Calculations on CsIO3 (R3m) with RS-DDH yield a calculated electronic band gap of 5.44 eV. Experimentally, it has a band gap of 4.2 eV (powder).

With DFT-HSE06, we obtain for ReCuO4 (#82) a calculated electronic band gap of 3.13 eV.